Simulation summary

DFT-PBEsol predicts that a 2D form of boron nitride has a lowest optical phonon at the zone centre (negative if imaginary) of 806.6 cm⁻¹.
vdW-DF gives C2HfTa (P-4m2) (+2% biaxial strain parallel to (100)) a volume of 15.7 Å³ per atom.
DFT-PBE predicts that Cd2SSe (Cm) has a mean electron effective mass of 0.09 electron masses.
DFT-PBE predicts that cubic SRO (under 10 GPa) has a net magnetic moment of 0.29 μB per atom. Experiment gives SrRuO3 (Pnma) a net moment of 0.324 μB/atom (roughly, extrapolated to 0 K, by SQUID magnetometry, on a single crystal).
DFT-r2SCAN predicts that a 2D form of AsBi3Se6 (uniaxial ε = +1.2% along the shortest lattice translation) has a hole mass (harmonic mean over directions) of 1.249 m_e.
PET-OMAD-S (machine-learned potential) predicts that Li2NbSbSe6 (R-3) has a bulk modulus of 41 GPa.
DFT-PBEsol predicts that La4TiCAs4 (P-6m2) (at 2 GPa) has a change in volume of -3.602 %.
DFT-r2SCAN predicts that GaMn2NNi (P4/mmm) has a density of states within about 0.2 eV of the Fermi level of 0.635 states/eV per atom, a spin polarisation near the Fermi level of -17.37 % and a largest spin moment on one atom of 2.843 μB.
DFT-PBE gives CdMgO4Zn2 (Amm2) (-0.75% [010] uniaxial strain) (remark: without LO-TO splitting) a highest zone-center phonon frequency of 553 cm⁻¹.
PET-OMat-S (machine-learned potential) predicts that B2NP (P3m1) has an elastic constant C44 of 163.1 GPa.
PET-OMat-S+D3(BJ) (machine-learned potential) gives Cd4Mn2Se3Te3 (Pm) (-1.2% biaxial strain parallel to (001)) an energy relative to the unstrained cell of 1.914 meV/atom and a mean in-plane stress, positive in tension of -0.856 GPa.
rev-vdW-DF2 predicts that BiMo2O6Tl (Pmm2) (-1.5% biaxial strain parallel to (100)) has a volume of 12.9 Å³ per atom.
DFT-PBE gives AsGa4P2Sb (Cm) a volume of 23.7 Å³ per atom.
vdW-DF-cx gives Ge7SSe3Te3 (Cm) (remark: doubtful: it includes the strain energy of another functional's geometry) a formation energy of -0.21 eV per atom.
DFT-PBE predicts that AuGaAlP3 (P3m1) has a computed band gap of 0.00 eV.
DFT-PBE gives Ag5CuSn2 (Pmm2) a density of states within about 0.2 eV of the Fermi level of 0.295 states/eV per atom.
PBE+SOC predicts that GeSnTe2 (R-3m) has a computed band gap of 0.00 eV.
MACE-MPA-0 (machine-learned potential) predicts that tin(IV) nitride (I-43d) has a bulk modulus of 111 GPa. In experiments on Sn3N4 (γ, spinel, Fd-3m), the bulk modulus is 149 GPa (equation of state).
PET-OMat-S (machine-learned potential) gives KNaCl2 (P-3m1) (-0.75% biaxial strain in the (0001) plane) an energy relative to the unstrained cell of 0.391 meV/atom and a mean in-plane stress, positive in tension of -0.310 GPa.
revPBE+D3 gives disilicon dinitride oxide (Cmc21) a hole mass (harmonic mean over directions) of 2.323 m_e.
PET-OMAD-S (machine-learned potential) predicts that Al8AsP7 (R3m) has a bulk modulus of 81 GPa.
CHGNet 0.3.0 (machine-learned potential) gives AlGe2TaO6 (P4/mmm) (at 20 GPa) a volume of 10.7 Å³ per atom.
DFT-PBE gives B4Ta3V (Pm) a mean distance from the Ta site to its 7 nearest neighbours of 2.408 Å.
DFT-r2SCAN predicts that AgMo (Cmmm) has a formation energy of 0.53 eV per atom.
DFT (LDA) predicts that FeNiPdPt (Pmmm) (+2% [010] uniaxial strain) has a density of states within about 0.2 eV of the Fermi level of 0.936 states/eV per atom, a mean Fermi velocity of 2.951 10⁵ m/s, a spin polarisation near the Fermi level of -54.55 % and a largest spin moment on one atom of 3.130 μB.
DFT (LDA) gives Mn2O6SnZr (R3) (remark: doubtful) a hole mass (harmonic mean over directions) of 7.069 m_e.
PBE+D4 predicts that AlAs3Ga2 (P3m1) has a volume of 23.0 Å³ per atom.
DFT-PBEsol predicts that InO6Sc2Y (R3) (+1% biaxial strain parallel to (0001)) has a computed band gap of 3.48 eV.
PBE0@PBE gives Si (C2/m) (+1.2% uniaxial strain along [100]) a computed smallest direct gap of 1.718 eV. In the lab, unstrained Si (Fd-3m) shows a smallest direct gap of 3.5 eV (298 K, at zone centre).
MACE-MPA-0 (machine-learned potential) gives PdRuSi6Ti (P3m1) an elastic constant C44 of 48.56 GPa.
DFT-PBE gives anti-CdCl2-type cesium monoxide ((0001)-plane biaxial strain: -3.6%, cell clamped out of plane) (remark: doubtful) a hole mass (harmonic mean over directions) of 2.645 m_e.
DFT-HSE06 predicts that 2H-silicon carbide has a computed band gap of 3.32 eV. When SiC (P63mc) is measured, the band gap is 3.2 eV (2H).